Simulation summary

As measured, unstrained Ba2MgWO6 (perovskite, Fm-3m) has a static permittivity of 20 (ceramic, microwave frequency). When cubic double perovskite barium magnesium tungstate (biaxially strained by +1.6% in the (001) plane) is calculated with DFT-PBEsol, the low-frequency dielectric constant is 24.3. When hexagonal Al2SeS [P-6m2] (in the unit cell of Ga2SeS) is calculated with PBE+D3(BJ), the low-frequency dielectric constant is 8.4. When orthorhombic Ba2TiSnO6 [Amm2] (uniaxial [100] strain of +0.8%) is calculated with DFT-PBEsol, the low-frequency dielectric constant is 28.5. We ran DFT-PBEsol on cubic strontium hydride fluoride [F-43m] ((001)-plane biaxial strain: +1.5%, cell clamped out of plane) and found that its low-frequency dielectric constant is 8.7. Measurements on unstrained LiH (Fm-3m) find a static permittivity of 13.2 (298 K, lithium-6 isotope). When LiH [Fm-3m] (+1.6% uniaxial strain along [111]) is calculated with PBEsol+D3(BJ), the low-frequency dielectric constant is 13.1. Measurements on AlN (F-43m) find a static permittivity of 8.07 (film, from the ellipsometric dielectric function). We ran PW91 on AlN [F-43m] (-1% biaxial strain in the (111) plane) and found that its low-frequency dielectric constant is 8.4. When HfSnO4 [R-3m] (at 7.5 GPa) is calculated with DFT-PBEsol, the low-frequency dielectric constant is 22.4. As measured, BiNbO4 (Pnna) has a static permittivity of 42.7 (ceramic, microwave, with 0.8 wt% V2O5 sintering aid, sintered 960 C). When triclinic bismuth niobate [P-1] is calculated with DFT (r2SCAN), the low-frequency dielectric constant is 45.7. We ran PBE+D3(BJ) on monoclinic WMoSSe3 [Cm] ([010]–[100] shear strain: +5.4%) and found that its low-frequency dielectric constant is 13.9. Measurements on SrTiO3 (Pm-3m) at ambient pressure find a static permittivity of 300 (microwave). We ran DFT-PBEsol on cubic strontium titanate [Pm-3m] (pressure: 6 GPa) (remark: doubtful) and found that its low-frequency dielectric constant is 310.2. When tetragonal AlBP2 [P-4m2] is calculated with RPBE+D3 (remark: doubtful), the low-frequency dielectric constant is 10.9. When CaI2 [Pnnm] is calculated with DFT-PBEsol, the low-frequency dielectric constant is 7.7.